First-principles data

zinc germanium nitride (ZnGeN₂) (space group R3̄m, no. 166)
functional: PBE+D3(BJ)
mean atomic volume: 9.6 A^3/atom
observed: ZnGeN2 (Pna21): volume 11.40 Å³/atom (diffraction)

Ga2TeSe (space group R3m), -1.5% biaxial strain in the (0001) plane
functional: r²SCAN+D3(BJ)
mean atomic volume: 26.9 A^3/atom